- ordered Si0.5Sn0.5 [P3m1]: PBEsol elastic stiffness c44 28.91 GPa, Poisson's ratio (Hill) 0.256, estimated Vickers hardness (empirical correlation) 5.424 GPa, polycrystalline longitudinal sound velocity 4.912 km s⁻¹, shear sound speed (polycrystalline) 2.814 km s⁻¹, Debye temperature derived from elastic moduli 310.8 K
- Al2GaAs3 [P3m1], +2.4% biaxial strain in the (0001) plane: PBEsol wavenumber of the lowest-lying optical phonon at the Brillouin zone centre (negative if imaginary) 58.66 cm⁻¹
- B1 NaH, -1% biaxial strain in the (001) plane: PBE (remark: without LO-TO splitting) highest Γ-point phonon frequency 526 cm⁻¹; vs lab value: unstrained NaH (Fm-3m): highest zone-centre phonon = 500.3 cm⁻¹ (powder, zone-centre TO phonon)
- TaWTe4, isolated sheet: PBE average nearest-neighbor distance 2.785 Å, vertical height h between the lowest and highest atoms 4.299 Å, unit-cell edge length a 3.365 Å, unit cell dimension b 6.535 Å, average nearest-neighbor distance at the 8-coordinate Ta site 2.861 Å
- TiSiO4 [P2]: SevenNet-l3i5 (machine-learned potential) bulk elastic modulus 61 GPa
- awaruite (Ni3Fe), +0.5% uniaxial strain along [111]: EAM (force field) energy relative to the unstrained structure 0.444 meV/atom, uniaxial stress (tension positive) 2.712 GPa
- PbHgSSe [P3m1]: PBE (remark: doubtful: the gap is so narrow that the bands may be inverted) hole effective mass (harmonic mean over directions) 0.771 m_e
- ordered Ga0.5Al0.5As [Cm], Cm order: PBE volume 23.6 Å³ per atom
- ordered Rb0.5K0.5Cl [P4/mmm]: PBE+D3(BJ) static dielectric constant κ 5.3
- Ge3C [P3m1]: PBEsol shear sound speed (polycrystalline) 2.935 km s⁻¹, Debye temperature derived from elastic moduli 378.9 K
- Co3FeY2B4 [C222]: PBEsol volume 11.6 Å³ per atom
- Ba2TiMnO6 [Fm-3m]: PBEsol+U (remark: not the ground state; doubtful) electron effective mass m* 0.39 m_e